{"formula": "KF", "sg": "Fm-3m", "experiment": "formation enthalpy -567 kJ/mol, or -2.94 eV/atom (298.15 K, National Bureau of Standards evaluated thermochemical data)", "xc": "revTPSS", "formation energy [eV per atom]": -2.67}
{"formula": "Nb2Rb3AsSe11", "sg": "Cc", "xc": "r²SCAN+rVV10", "formation energy [eV per atom]": -0.87}
{"formula": "brownmillerite-type Co2Sr2O5", "sg": "Ima2", "xc": "optB86b-vdW", "formation energy [eV per atom]": -1.99}
{"formula": "CaF2-type CoSi2", "case": "r²SCAN-relaxed geometry", "experiment": "formation enthalpy -102.8 kJ/mol", "xc": "RPA", "remark": "from ferromagnetic hcp Co", "formation energy [eV per atom]": -0.32}
{"formula": "V4KO10", "sg": "Cmcm", "xc": "optB88-vdW", "formation energy [eV per atom]": -2.58}
{"formula": "C14 Laves phase NbFe2", "sg": "P63/mmc", "experiment": "formation enthalpy -40.8 kJ/mol, or -0.141 eV/atom (C14 Laves (MgZn2 type), drop solution calorimetry)", "xc": "r²SCAN", "formation energy [eV per atom]": -0.03}
{"formula": "MnCuO2", "sg": "C2/m", "xc": "r²SCAN0", "formation energy [eV per atom]": -1.55}
{"formula": "zinc-blende GaSb", "sg": "F-43m", "experiment": "formation enthalpy -41.8 kJ/mol (298 K)", "xc": "AM05", "formation energy [eV per atom]": -0.14}
{"formula": "LuPrSe3", "sg": "Cmcm", "xc": "AM05", "formation energy [eV per atom]": -1.84}
{"formula": "chalcopyrite InAgS2", "xc": "revTPSS", "formation energy [eV per atom]": -0.35}
{"formula": "Heusler GaHfPd2", "xc": "r²SCANh", "formation energy [eV per atom]": -0.80}
{"formula": "Cs5P5Se12", "sg": "P-4", "xc": "r²SCAN+D3", "formation energy [eV per atom]": -0.74}
{"formula": "CoP3 skutterudite", "experiment": "formation enthalpy -65 kcal/mol, or -0.705 eV/atom (298 K)", "xc": "PBEsol", "formation energy [eV per atom]": -0.62}
{"formula": "fluorite ThO2", "experiment": "formation enthalpy -1226 kJ/mol, or -4.236 eV/atom (298.15 K)", "xc": "PET-MAD (a learned potential that was trained on r²SCAN), at its own relaxed structure and not DFT's", "formation energy [eV per atom]": -4.16}
{"formula": "V6O13", "sg": "C2/m", "experiment": "formation enthalpy -4420 kJ/mol, or -2.41 eV/atom (298 K)", "xc": "LDA", "formation energy [eV per atom]": -2.67}
{"formula": "wurtzite MgTe", "experiment": "formation enthalpy -208 kJ/mol (powder, tabulated experimental enthalpy)", "xc": "BEEF-vdW, with its ensemble's spread", "formation energy [eV per atom]": -0.90}
{"formula": "In2Zn2S5", "sg": "R3m", "xc": "BLYP", "formation energy [eV per atom]": -0.64}
{"formula": "delafossite AlCuO2", "sg": "R-3m", "xc": "r²SCAN+rVV10", "formation energy [eV per atom]": -2.33}
{"formula": "geikielite (TiMgO3)", "experiment": "formation enthalpy -1570 kJ/mol (298 K, Kubaschewski's thermochemical tables)", "xc": "LDA", "formation energy [eV per atom]": -3.31}
{"formula": "NiYGe3", "sg": "Cmmm", "xc": "r²SCAN+D4", "formation energy [eV per atom]": -0.62}
{"formula": "millerite (NiS)", "sg": "R3m", "experiment": "formation enthalpy -84.868 kJ/mol, or -0.4398 eV/atom (millerite, 298.15 K)", "xc": "HSE06+D3", "remark": "D3 may have made this false", "formation energy [eV per atom]": -0.63}
{"formula": "aragonite-type PbCO3", "experiment": "formation enthalpy -699.1 kJ/mol (orthorhombic, 298 K)", "xc": "MACE-MPA-0 (a learned potential that was trained on PBE), at its own relaxed structure and not DFT's", "formation energy [eV per atom]": -1.34}
{"formula": "zinc-blende CdTe", "sg": "F-43m", "experiment": "formation enthalpy -92 kJ/mol (298 K)", "xc": "vdW-DF2", "formation energy [eV per atom]": -0.45}
{"formula": "MnP-type PtGe", "sg": "Pnma", "experiment": "formation enthalpy -91 kJ/mol, or -0.47 eV per atom (by direct synthesis calorimetry)", "xc": "vdW-DF3-opt2", "formation energy [eV per atom]": -0.45}